First-principles data

| crystal | space group | case | experiment | theory | remark | volume [Å³ per atom] |
|---|---|---|---|---|---|---|
| Na5CuN2 | I4/mmm | - | - | MACE-MPA-0 (machine-learned potential) | - | 24 |
| Hf3TiBi2As2 | P3m1, trigonal | - | - | r2SCAN meta-GGA | - | 22 |
| CuS | R3m | - | CuS (P63/mmc): volume = 17.04 Å³/atom (diffraction) | DFT (PBEsol) | - | 17 |
| C10H8Br2Cl2N2Pt | P-1 | at 4 GPa | C10H8Br2Cl2N2Pt (P-1) at ambient pressure: volume = 13.07 Å³/atom (150 K, diffraction) | HSE06+D3(BJ) | - | 11 |
| Ag2CO3 | P21/m, monoclinic | under uniaxial strain of +0.75% in the [100] direction | unstrained Ag2CO3 (P21/m): volume = 12.57 Å³/atom (diffraction) | LAK | - | 13 |
| UAsTe | P4/nmm | +4.5% biaxial strain in the (001) plane | unstrained UAsTe (P4/nmm): volume = 25.36 Å³/atom (diffraction) | HISS | doubtful: the run may have ended in a false, metastable or unconverged electronic or spin state | 27 |
| MnMgGe | I4mm | - | MnMgGe (P4/nmm): volume = 17.21 Å³/atom (diffraction) | SCAN+rVV10 | - | 16 |
| Hf3TiS4Se4 | P-3m1 | - | - | rev-vdW-DF2 | - | 23 |